Computed values

Cd2GeSiP4 (I-4) by r2SCAN => a-axis lattice thermal conductivity at 300 K (r2SCAN, phonon BTE) 13.32 W m-1 K-1, b-axis κl at T = 300 K obtained by solving the BTE with the r²SCAN functional 13.32 W m-1 K-1, c-axis phonon thermal conductivity κph at T = 300 K (Boltzmann transport equation, r²SCAN meta-GGA) 12.36 W m-1 K-1, phonon MFP at 50% of cumulative κL at 300 K from the Boltzmann transport equation with r2SCAN 501.6 nm, directionally averaged lattice thermal conductivity κl at 300 K for a monoisotopic composition (Peierls–Boltzmann equation, r2SCAN) 13.31 W m-1 K-1, four-phonon scattering rate of heat-carrying phonons normalized to their total rate at 300 K (Boltzmann equation, r2SCAN functional) 10.0 %
CdZn2O3 (Imm2, No. 44) by r2SCAN => a-axis lattice thermal conductivity at 300 K (r2SCAN, phonon BTE) 19.37 W m-1 K-1, b-axis κl at T = 300 K obtained by solving the BTE with the r²SCAN functional 12.93 W m-1 K-1, c-axis phonon thermal conductivity κph at T = 300 K (Boltzmann transport equation, r²SCAN meta-GGA) 13.64 W m-1 K-1, phonon MFP at 50% of cumulative κL at 300 K from the Boltzmann transport equation with r2SCAN 59.1 nm, directionally averaged lattice thermal conductivity κl at 300 K for a monoisotopic composition (Peierls–Boltzmann equation, r2SCAN) 16.11 W m-1 K-1, four-phonon scattering rate of heat-carrying phonons normalized to their total rate at 300 K (Boltzmann equation, r2SCAN functional) 12.8 %
calcium scandate (Pnma, No. 62) by r2SCAN => a-axis lattice thermal conductivity at 300 K (r2SCAN, phonon BTE) 4.88 W m-1 K-1, b-axis κl at T = 300 K obtained by solving the BTE with the r²SCAN functional 11.16 W m-1 K-1, c-axis phonon thermal conductivity κph at T = 300 K (Boltzmann transport equation, r²SCAN meta-GGA) 4.74 W m-1 K-1, phonon MFP at 50% of cumulative κL at 300 K from the Boltzmann transport equation with r2SCAN 20.4 nm, directionally averaged lattice thermal conductivity κl at 300 K for a monoisotopic composition (Peierls–Boltzmann equation, r2SCAN) 6.96 W m-1 K-1, four-phonon scattering rate of heat-carrying phonons normalized to their total rate at 300 K (Boltzmann equation, r2SCAN functional) 9.8 %
SnGe4Te4Se (R3m) by r²SCAN+rVV10 => a-axis lattice thermal conductivity at 300 K (r2SCAN, phonon BTE) 2.95 W m-1 K-1, b-axis κl at T = 300 K obtained by solving the BTE with the r²SCAN functional 2.95 W m-1 K-1, c-axis phonon thermal conductivity κph at T = 300 K (Boltzmann transport equation, r²SCAN meta-GGA) 1.51 W m-1 K-1, phonon MFP at 50% of cumulative κL at 300 K from the Boltzmann transport equation with r2SCAN 10.5 nm, directionally averaged lattice thermal conductivity κl at 300 K for a monoisotopic composition (Peierls–Boltzmann equation, r2SCAN) 2.52 W m-1 K-1, four-phonon scattering rate of heat-carrying phonons normalized to their total rate at 300 K (Boltzmann equation, r2SCAN functional) 14.0 %
Ba3ZnO4 (R-3c, No. 167) by r2SCAN => a-axis lattice thermal conductivity at 300 K (r2SCAN, phonon BTE) 1.91 W m-1 K-1, b-axis κl at T = 300 K obtained by solving the BTE with the r²SCAN functional 1.91 W m-1 K-1, c-axis phonon thermal conductivity κph at T = 300 K (Boltzmann transport equation, r²SCAN meta-GGA) 1.89 W m-1 K-1, phonon MFP at 50% of cumulative κL at 300 K from the Boltzmann transport equation with r2SCAN 13.3 nm, directionally averaged lattice thermal conductivity κl at 300 K for a monoisotopic composition (Peierls–Boltzmann equation, r2SCAN) 1.91 W m-1 K-1, four-phonon scattering rate of heat-carrying phonons normalized to their total rate at 300 K (Boltzmann equation, r2SCAN functional) 9.9 %
ordered Cd0.5Zn0.5S (P-4m2, No. 115) by r²SCAN+rVV10 => a-axis lattice thermal conductivity at 300 K (r2SCAN, phonon BTE) 13.99 W m-1 K-1, b-axis κl at T = 300 K obtained by solving the BTE with the r²SCAN functional 13.99 W m-1 K-1, c-axis phonon thermal conductivity κph at T = 300 K (Boltzmann transport equation, r²SCAN meta-GGA) 12.44 W m-1 K-1, phonon MFP at 50% of cumulative κL at 300 K from the Boltzmann transport equation with r2SCAN 142.0 nm, directionally averaged lattice thermal conductivity κl at 300 K for a monoisotopic composition (Peierls–Boltzmann equation, r2SCAN) 14.36 W m-1 K-1, four-phonon scattering rate of heat-carrying phonons normalized to their total rate at 300 K (Boltzmann equation, r2SCAN functional) 25.0 %
LiSi2N3 (Cmc2_1, No. 36) by r2SCAN => a-axis lattice thermal conductivity at 300 K (r2SCAN, phonon BTE) 50.35 W m-1 K-1, b-axis κl at T = 300 K obtained by solving the BTE with the r²SCAN functional 70.00 W m-1 K-1, c-axis phonon thermal conductivity κph at T = 300 K (Boltzmann transport equation, r²SCAN meta-GGA) 66.65 W m-1 K-1, phonon MFP at 50% of cumulative κL at 300 K from the Boltzmann transport equation with r2SCAN 138.7 nm, directionally averaged lattice thermal conductivity κl at 300 K for a monoisotopic composition (Peierls–Boltzmann equation, r2SCAN) 65.44 W m-1 K-1, four-phonon scattering rate of heat-carrying phonons normalized to their total rate at 300 K (Boltzmann equation, r2SCAN functional) 6.9 %
Ge2SeS (P21/m) by r²SCAN+rVV10 => a-axis lattice thermal conductivity at 300 K (r2SCAN, phonon BTE) 3.13 W m-1 K-1, b-axis κl at T = 300 K obtained by solving the BTE with the r²SCAN functional 8.35 W m-1 K-1, c-axis phonon thermal conductivity κph at T = 300 K (Boltzmann transport equation, r²SCAN meta-GGA) 1.24 W m-1 K-1, phonon MFP at 50% of cumulative κL at 300 K from the Boltzmann transport equation with r2SCAN 24.3 nm, directionally averaged lattice thermal conductivity κl at 300 K for a monoisotopic composition (Peierls–Boltzmann equation, r2SCAN) 4.43 W m-1 K-1, four-phonon scattering rate of heat-carrying phonons normalized to their total rate at 300 K (Boltzmann equation, r2SCAN functional) 10.0 %
zinc-blende GaSb (F-43m) by r²SCAN+rVV10 => a-axis lattice thermal conductivity at 300 K (r2SCAN, phonon BTE) 37.70 W m-1 K-1, b-axis κl at T = 300 K obtained by solving the BTE with the r²SCAN functional 37.70 W m-1 K-1, c-axis phonon thermal conductivity κph at T = 300 K (Boltzmann transport equation, r²SCAN meta-GGA) 37.70 W m-1 K-1, phonon MFP at 50% of cumulative κL at 300 K from the Boltzmann transport equation with r2SCAN 480.3 nm, directionally averaged lattice thermal conductivity κl at 300 K for a monoisotopic composition (Peierls–Boltzmann equation, r2SCAN) 38.66 W m-1 K-1, four-phonon scattering rate of heat-carrying phonons normalized to their total rate at 300 K (Boltzmann equation, r2SCAN functional) 22.0 %; vs measured: thermal conductivity = 0.35 W/(cm K), or 35 W/(m K) (cubic, 298 K), thermal conductivity = 36 W/(m K) (300 K, handbook value)
Ba2RuO5 (I4mm) by r2SCAN => a-axis lattice thermal conductivity at 300 K (r2SCAN, phonon BTE) 1.79 W m-1 K-1, b-axis κl at T = 300 K obtained by solving the BTE with the r²SCAN functional 1.79 W m-1 K-1, c-axis phonon thermal conductivity κph at T = 300 K (Boltzmann transport equation, r²SCAN meta-GGA) 2.17 W m-1 K-1, phonon MFP at 50% of cumulative κL at 300 K from the Boltzmann transport equation with r2SCAN 12.2 nm, directionally averaged lattice thermal conductivity κl at 300 K for a monoisotopic composition (Peierls–Boltzmann equation, r2SCAN) 1.93 W m-1 K-1, four-phonon scattering rate of heat-carrying phonons normalized to their total rate at 300 K (Boltzmann equation, r2SCAN functional) 9.8 %
Sc2TiO5 (Cmc21) by r2SCAN => a-axis lattice thermal conductivity at 300 K (r2SCAN, phonon BTE) 9.47 W m-1 K-1, b-axis κl at T = 300 K obtained by solving the BTE with the r²SCAN functional 7.71 W m-1 K-1, c-axis phonon thermal conductivity κph at T = 300 K (Boltzmann transport equation, r²SCAN meta-GGA) 9.35 W m-1 K-1, phonon MFP at 50% of cumulative κL at 300 K from the Boltzmann transport equation with r2SCAN 49.9 nm, directionally averaged lattice thermal conductivity κl at 300 K for a monoisotopic composition (Peierls–Boltzmann equation, r2SCAN) 8.86 W m-1 K-1, four-phonon scattering rate of heat-carrying phonons normalized to their total rate at 300 K (Boltzmann equation, r2SCAN functional) 8.4 %
lithium indium molybdate (C2/c, No. 15) by r2SCAN => a-axis lattice thermal conductivity at 300 K (r2SCAN, phonon BTE) 3.45 W m-1 K-1, b-axis κl at T = 300 K obtained by solving the BTE with the r²SCAN functional 3.03 W m-1 K-1, c-axis phonon thermal conductivity κph at T = 300 K (Boltzmann transport equation, r²SCAN meta-GGA) 4.50 W m-1 K-1, phonon MFP at 50% of cumulative κL at 300 K from the Boltzmann transport equation with r2SCAN 17.5 nm, directionally averaged lattice thermal conductivity κl at 300 K for a monoisotopic composition (Peierls–Boltzmann equation, r2SCAN) 3.69 W m-1 K-1, four-phonon scattering rate of heat-carrying phonons normalized to their total rate at 300 K (Boltzmann equation, r2SCAN functional) 6.5 %
Hg3BeTe4 (P-43m, No. 215) by r2SCAN => a-axis lattice thermal conductivity at 300 K (r2SCAN, phonon BTE) 0.95 W m-1 K-1, b-axis κl at T = 300 K obtained by solving the BTE with the r²SCAN functional 0.95 W m-1 K-1, c-axis phonon thermal conductivity κph at T = 300 K (Boltzmann transport equation, r²SCAN meta-GGA) 0.95 W m-1 K-1, phonon MFP at 50% of cumulative κL at 300 K from the Boltzmann transport equation with r2SCAN 48.6 nm, directionally averaged lattice thermal conductivity κl at 300 K for a monoisotopic composition (Peierls–Boltzmann equation, r2SCAN) 0.96 W m-1 K-1, four-phonon scattering rate of heat-carrying phonons normalized to their total rate at 300 K (Boltzmann equation, r2SCAN functional) 34.7 %
Ba2TiO4 (P21/c) by r2SCAN => a-axis lattice thermal conductivity at 300 K (r2SCAN, phonon BTE) 1.12 W m-1 K-1, b-axis κl at T = 300 K obtained by solving the BTE with the r²SCAN functional 1.55 W m-1 K-1, c-axis phonon thermal conductivity κph at T = 300 K (Boltzmann transport equation, r²SCAN meta-GGA) 1.11 W m-1 K-1, phonon MFP at 50% of cumulative κL at 300 K from the Boltzmann transport equation with r2SCAN 13.0 nm, directionally averaged lattice thermal conductivity κl at 300 K for a monoisotopic composition (Peierls–Boltzmann equation, r2SCAN) 1.25 W m-1 K-1, four-phonon scattering rate of heat-carrying phonons normalized to their total rate at 300 K (Boltzmann equation, r2SCAN functional) 13.0 %
Mg2CdTe3 (Cc, No. 9) by r²SCAN+rVV10 => a-axis lattice thermal conductivity at 300 K (r2SCAN, phonon BTE) 4.65 W m-1 K-1, b-axis κl at T = 300 K obtained by solving the BTE with the r²SCAN functional 4.32 W m-1 K-1, c-axis phonon thermal conductivity κph at T = 300 K (Boltzmann transport equation, r²SCAN meta-GGA) 4.68 W m-1 K-1, phonon MFP at 50% of cumulative κL at 300 K from the Boltzmann transport equation with r2SCAN 156.3 nm, directionally averaged lattice thermal conductivity κl at 300 K for a monoisotopic composition (Peierls–Boltzmann equation, r2SCAN) 4.58 W m-1 K-1, four-phonon scattering rate of heat-carrying phonons normalized to their total rate at 300 K (Boltzmann equation, r2SCAN functional) 18.0 %
cadmium diarsenide (I4_122, No. 98) by r²SCAN+rVV10 => a-axis lattice thermal conductivity at 300 K (r2SCAN, phonon BTE) 2.73 W m-1 K-1, b-axis κl at T = 300 K obtained by solving the BTE with the r²SCAN functional 2.73 W m-1 K-1, c-axis phonon thermal conductivity κph at T = 300 K (Boltzmann transport equation, r²SCAN meta-GGA) 5.46 W m-1 K-1, phonon MFP at 50% of cumulative κL at 300 K from the Boltzmann transport equation with r2SCAN 63.3 nm, directionally averaged lattice thermal conductivity κl at 300 K for a monoisotopic composition (Peierls–Boltzmann equation, r2SCAN) 3.67 W m-1 K-1, four-phonon scattering rate of heat-carrying phonons normalized to their total rate at 300 K (Boltzmann equation, r2SCAN functional) 11.5 %